Simulation summary

[r²SCAN] LaZrNi₂Ge₂ [P-3m1, trigonal]: formation energy = -0.81 eV per atom
[PBEsol+DMFT] Ti₃Co₂Cu [P4/mmm, tetragonal], -3% (001) biaxial strain: long-time d-shell moment in the paramagnet (maximum over sites) = 0.430 μ_B, highest instantaneous on-site magnetic moment of the d electrons = 1.661 μ_B, quasiparticle mass enhancement 1/Z = 1.492
[DSH] Au₃VSe₄ [P-43m, cubic]: computed E_gap = 1.55 eV
[r²SCAN] MgZrAu₂ [P6₃/mmc, hexagonal]: mean atomic volume = 19.2 Å3/atom
[HSE06] GaAl₃N₄ [R3m, rhombohedral]: computed E_gap = 4.19 eV [measured: Al0.75Ga0.25N (alloy, wurtzite, P63mc): band gap 5.25 eV (film, 300 K, deep-UV photoluminescence)]
[GGA-PBEsol] Mg₃InGaO₆ [R3m, rhombohedral]: lowest zone-center optical phonon frequency (negative if imaginary) = 60.27 cm⁻¹, mean electronic dielectric constant ε∞ = 3.660, direction-averaged n(0) = 1.913, double refraction (ne − no) = -0.057
[GGA-PBEsol] Ti₄WC₄ [I4/m, tetragonal]: mean atomic volume = 10.9 Å3/atom
[HSE06] B3NP2 [Imm2], -1.5% uniaxial strain along [010]: computed direct gap Eg,dir = 2.121 eV
[PET-OMat-S (machine-learned potential)] SrYCuSe3 [Cmcm] (remark: without LO-TO splitting): highest phonon wavenumber at q = 0 (without LO–TO splitting) = 198 cm⁻¹
[r²SCAN] Ba2AuIn3 [Cm], +3% biaxial strain in the (001) plane, other dimensions held: lowest zone-center optical phonon frequency (negative if imaginary) = 22.74 cm⁻¹
[GGA-PBEsol] Be₂Hg₂ZnS₅ [I-4m2, tetragonal], uniaxially strained by -3.6% along [110], zero transverse strain: elastic strain energy = 8.019 meV atom⁻¹, uniaxial stress (tension positive) = -3.780 GPa
[HSE06] HfTiZnIn [P4mm, tetragonal]: mean atomic volume = 18.5 Å3/atom
[PET-MAD-S 1.6 (machine-learned potential)] BaSeI [Immm, orthorhombic]: formation energy = -1.96 eV per atom
[PET-MAD-S 1.6 (machine-learned potential)] GaAl3BAs5 [R3m], -0.75% biaxial strain in the (0001) plane: lowest zone-center optical phonon frequency (negative if imaginary) = 51.65 cm⁻¹
[HSE06] MgCN2 [P63/mmc], -2.4% uniaxial strain along [1-100]: average lateral strain = 0.471 %
[r²SCAN] PbZn₄S₃Se₂ [C2/m, monoclinic]: formation energy = -0.61 eV per atom
[PET-OMAD-S (machine-learned potential)] Cd₄SSe₂Te [P-4m2, tetragonal], external pressure of 2 GPa (remark: without LO-TO splitting): highest phonon wavenumber at q = 0 (without LO–TO splitting) = 268 cm⁻¹
[r²SCAN+D4] Li₇O₂I₃ [I4/mmm, tetragonal]: lowest zone-center optical phonon frequency (negative if imaginary) = 52.21 cm⁻¹, mean electronic dielectric constant ε∞ = 3.813, direction-averaged n(0) = 1.953
[MACE-MPA-0 (machine-learned potential)] fct CoPt, uniaxial [110] strain of +2.4%: lowest zone-center optical phonon frequency (negative if imaginary) = 137.2 cm⁻¹
[GGA-PBEsol] half-Heusler TiPtGe [F-43m, cubic], -3% (110) biaxial strain: mean atomic volume = 16.6 Å3/atom
[r²SCAN+rVV10] Ni₂AuGa [P4/mmm, tetragonal], -2.4% (001) biaxial strain: mean atomic volume = 12.6 Å3/atom
[GGA-PBEsol] Y₃NiAg₂ [C2/m, monoclinic]: computed E_gap = 0.00 eV
[r²SCAN+SOC] BaIn₂Te₄ [I422, tetragonal]: formation energy = -0.97 eV per atom
[RPA@r²SCAN] Ti₂V₃Cr [R-3m, rhombohedral]: formation energy = 0.04 eV per atom
[TASK] CsLiS [P6₃/mmc, hexagonal] (remark: doubtful): hole effective mass (harmonic mean over directions) = 1.141 m_e
[r²SCAN] Sn₂Si₂CGe₃ [Amm2, orthorhombic], uniaxial [001] strain of -1.5%: elastic strain energy = 1.451 meV atom⁻¹, uniaxial stress (tension positive) = -1.392 GPa
[r²SCAN] MgCdZn₄S₆ [Pmm2, orthorhombic]: hole effective mass (harmonic mean over directions) = 0.524 m_e
[LDA] Rb2LiYF6 [Fm-3m]: mean atomic volume = 14.3 Å3/atom
[M08-SO] HfZrPtS₆ [P3m1, trigonal], +1.5% (0001) biaxial strain: computed E_gap = 3.57 eV
[rMS-RPBEl] TlMnF6 [R-3]: total magnetic moment per atom = 0.50 Bohr magnetons per atom
[GGA-PBEsol] VTa3Nb2C3 [P3m1]: lowest zone-center optical phonon frequency (negative if imaginary) = 53.39 cm⁻¹, ab-plane electron-phonon resistivity at room temperature = 29.65 μΩ-cm, ρph(300 K) along c = 32.66 μΩ-cm, electron-phonon coupling parameter = 0.208, average distance an electron travels between collisions at room temperature = 11.87 nm
[BEEF-vdW] gallium tantalate (GaTaO₄) [C2/m, monoclinic]: formation energy = -2.46 eV per atom